r2SCAN+rVV10 run on ordered CsI0.75Cl0.25 [P4/mmm] finished: volume per atom = 43 Å³/atom
r2SCAN+U run on Mn3O2F6 [C2/m] finished: volume per atom = 11 Å³/atom
r2SCAN+U run on radium nickel oxide (Ra6Ni2O9) [I4/m] finished: volume per atom = 19 Å³/atom
r2SCAN+rVV10 run on Ba3N2 [R-3c] finished: volume per atom = 26 Å³/atom
r2SCAN+rVV10 run on Sr2EuPbO [P4/mmm] finished: volume per atom = 27 Å³/atom
r2SCAN+rVV10 run on silver bismuth telluride (AgBiTe2) [R3m] finished: volume per atom = 32 Å³/atom; vs measured: AgBiTe2 (P-3m1): volume = 29.89 Å³/atom (diffraction)
r²SCAN run on ScMg2Al intermetallic [Fm-3m] finished: volume per atom = 20 Å³/atom
r²SCAN run on GdPt2BeSi [I4mm] finished: volume per atom = 16 Å³/atom
r²SCAN run on TcAl4 intermetallic [Im-3m] finished: volume per atom = 19 Å³/atom
r²SCAN run on gadolinium yttrium cobalt boride (GdYCo4B4) [P4/mmm] finished: volume per atom = 12 Å³/atom
r2SCAN+U run on MnHAsO4 [P21/m] finished: volume per atom = 9 Å³/atom
r2SCAN+U run on cesium chromium vanadium chloride (Cs2CrVCl6) [C2/m] finished: volume per atom = 28 Å³/atom
r2SCAN+U run on CrAsO4 [Imma] finished: volume per atom = 13 Å³/atom
r2SCAN+rVV10 run on Cs2AuBi [Cmme] finished: volume per atom = 44 Å³/atom
PBE0 run on LiPO2F2 [Cc] finished: volume per atom = 13 Å³/atom
r²SCAN run on zinc aluminum telluride (ZnAl2Te4) [I-4] finished: volume per atom = 31 Å³/atom
r2SCAN+rVV10 run on CrSeI [F-43m] finished: volume per atom = 27 Å³/atom
PBE run on L12 FeNi3 [Pm-3m] finished: volume per atom = 11 Å³/atom; vs measured: volume = 11.14 Å³/atom (diffraction)
optB86b-vdW run on cesium strontium bromide (CsSrBr3) [P4/mbm] finished: volume per atom = 40 Å³/atom
r2SCAN+rVV10 run on calcium iodide (CaI2) [I41/amd] finished: volume per atom = 41 Å³/atom
r²SCAN run on barium palladium titanium oxide (Ba2PdTiO5) [Pmm2] finished: volume per atom = 14 Å³/atom
r²SCAN run on KTcO(AsO4) [C2/c] finished: volume per atom = 13 Å³/atom
r2SCAN+rVV10 run on ordered ZrSe2.5S0.5 [Pm] finished: volume per atom = 23 Å³/atom
r²SCAN run on silver ruthenium fluoride (AgRuF7) [C2/c] finished: volume per atom = 16 Å³/atom; vs measured: AgRuF7 (P21/c): volume = 14.41 Å³/atom (diffraction)
r2SCAN+rVV10 run on Cu5Ti2I13 [P1] finished: volume per atom = 31 Å³/atom
r2SCAN+U run on Ni2(PO4)F [C2/m] finished: volume per atom = 12 Å³/atom
r²SCAN run on magnesium boride (MgB7) [Imma] finished: volume per atom = 8 Å³/atom; vs measured: volume = 7.95 Å³/atom (293 K, diffraction)
PBE run on ordered RbBr0.5Cl0.5 [R-3m] finished: volume per atom = 40 Å³/atom
r²SCAN run on ordered LiGa0.5Al0.5O2 [Pmn21] finished: volume per atom = 10 Å³/atom
r²SCAN run on V3Be intermetallic [Pm-3n] finished: volume per atom = 12 Å³/atom
r²SCAN run on sodium holmium oxide (NaHoO2) [R3m] finished: volume per atom = 14 Å³/atom
r2SCAN+U run on Ni3TeO6 [C2] finished: volume per atom = 11 Å³/atom; vs measured: Ni3TeO6 (R3): volume = 10.34 Å³/atom (diffraction)